Computed values

According to r2SCAN meta-GGA, NaTcO(AsO4) (space group Pna2_1, #33) has a magnetic moment per atom of 0.0 μB per atom. According to HSEsol, KCaBi (space group F-43m, #216) has a theoretical smallest direct gap of 1.54 eV and a ρ_calc of 4.00 g/cm^3. According to r²SCAN+U, Cr3F7 (space group C2/m, #12) has a maximum local magnetic moment of 2.91 μB, a μ_0M of 0.00 T and an energy gain of the FM state over the most stable alternative spin configuration of -66.4 meV per magnetic atom. At the r²SCAN+rVV10 level, vacancy-ordered double perovskite Rb2PdBr6 shows an atomic volume of 31 Å³ per atom. When Rb2PdBr6 (Fm-3m) is measured, the volume is 27.94 Å³/atom (diffraction). At the r2SCAN meta-GGA level, SrAc2O4 (space group I-42d, #122) shows a ΔE_f of -3.3 eV/atom. At the r²SCAN+rVV10 level, RaHfBr6 (space group R-3) shows a magnetic moment per atom of 0.0 μB per atom. According to BEEF-vdW, ScMoTcRu (space group F-43m, #216) (compare: elements) has a DFT formation energy E_form (BEEF-vdW) of -0.268 eV/atom and a BEEF-vdW ensemble standard deviation of the formation energy of 0.088 eV/atom. At the HSE06 hybrid DFT level, Mg2Hf5O12 (space group P1, #1) shows a theoretical smallest direct gap of 6.15 eV. According to HSE06 hybrid DFT, TlPbLaSe6 (space group I422, #97) has a theoretical band-gap energy of 0.8 eV. According to r²SCAN+rVV10, MnVS2 (space group R3m, #160) has a ΔE_f of -1.1 eV/atom. According to HSE06 hybrid DFT, NiTcO3 (space group R3c, #161) has a maximum local magnetic moment of 1.67 μB, a μ_0M of 0.00 T and an energy gain of the FM state over the most stable alternative spin configuration of -92 meV per magnetic atom. According to HSE06 hybrid DFT, Cu2ZnGeTe4 (space group I-42m, #121) has a theoretical band-gap energy of 0.4 eV. According to r2SCAN meta-GGA, Sr3Mn2As2F4 (space group R-3m) has an atomic volume of 19 Å³ per atom. According to r2SCAN meta-GGA, MnInGaS4 (space group P3m1) has a maximum local magnetic moment of 3.96 μB, a μ_0M of 0.00 T, a Fermi-level spin polarization magnitude of 0.0 % and an energy gain of the FM state over the most stable alternative spin configuration of -115 meV per magnetic atom. According to PET-MAD, harmonic (on a structure that the potential relaxed and DFT didn't), KNa5Nb2O8 (space group Pm, #6) has a lowest Γ-point optical phonon frequency from a machine-learned potential (negative if imaginary) of 76 cm^-1, an ω_max(Γ) (MLIP, no LO-TO splitting) of 801 cm^-1, a lowest cell-doubling zone-boundary phonon frequency (MLIP, imaginary modes shown as negative) of 44 cm^-1, a frequency of the most unstable phonon mode with a machine-learned interatomic potential (negative, or 0 if all modes are stable) of 0 cm^-1, an upper limit of the phonon spectrum predicted by an ML potential of 812 cm^-1 and an average phonon frequency from a machine-learning interatomic potential of 303 cm^-1. At the G₀W₀@r²SCAN, before the exciton level, KBrO3 (space group R3m, #160) shows a theoretical E_g (G0W0, no excitonic correction) of 6.88 eV. At the r2SCAN meta-GGA level, Mn4AgAu (space group P4/mmm, #123) shows an atomic volume of 16 Å³ per atom. According to DFT (PBE), V2CoB5 (space group Cmcm, #63) has a magnetic moment per atom of 0.0 μB per atom. According to r²SCAN+D3, SiH3F3·H2O (space group P2_1, #4) has a magnetic moment per atom of 0.0 μB per atom. According to HSE06 hybrid DFT, Ag2AuSbS3 (space group Cc, #9) has a theoretical band-gap energy of 2.0 eV. At the r²SCAN+U, with Ce³⁺ and U = 5 eV level, FrCeV2O7 (space group R3m) (U: 5, valence: 3) shows a r2SCAN+U energy of the highest occupied 4f state of 0.6 eV and a lowest empty 4f level in r2SCAN+U of 6.1 eV. At the HSE06 hybrid DFT level, TlLuF6 (space group P-6m2) shows a theoretical smallest direct gap of 4.15 eV. At the r²SCAN+rVV10 level, Tl2SiO3 (space group C2/m) shows a magnetic moment per atom of 0.0 μB per atom. According to r2SCAN meta-GGA, Ta3C2N (space group P6_3/mmc, #194) has an atomic volume of 11 Å³ per atom.